PBEsol predicts that HfPd2Si2 (I4/mmm) (remark: without LO-TO splitting) has a highest Γ-point phonon frequency of 552 cm⁻¹.

PBEsol gives B2 AuZn (Pm-3m) (+1% uniaxial strain along [111]) (remark: without LO-TO splitting) a highest Γ-point phonon frequency of 146 cm⁻¹.

PBEsol gives cubic magnesium stannide ((001) plane strained biaxially by -1.5%) (remark: without LO-TO splitting) a highest Γ-point phonon frequency of 227 cm⁻¹. In experiments on unstrained Mg2Sn (antifluorite, Fm-3m), the highest zone-centre phonon is 221 cm⁻¹ (ceramic, 300 K, Raman spectroscopy).

MACE-MPA-0+D3(BJ) (machine-learned potential) gives MgGeO3 (R-3c) (remark: without LO-TO splitting) a highest Γ-point phonon frequency of 747 cm⁻¹. In experiments on MgGeO3 (R-3), the highest zone-centre phonon is 719 cm⁻¹ (powder, 293 K, Raman spectroscopy).

LDA gives B1 titanium carbide (under an applied pressure of 3 GPa) (remark: without LO-TO splitting) a highest Γ-point phonon frequency of 564 cm⁻¹.

PET-OMAD-S (machine-learned potential) predicts that NbHf₂C₂N (No. 156) (remark: without LO-TO splitting) has a highest Γ-point phonon frequency of 644 cm⁻¹.

PBEsol predicts that Cu₂AgRh (No. 123) (in the NiAgCu₂ lattice) (remark: without LO-TO splitting) has a highest Γ-point phonon frequency of 281 cm⁻¹.

PBEsol predicts that MoTiN (No. 109) (remark: without LO-TO splitting) has a highest Γ-point phonon frequency of 637 cm⁻¹.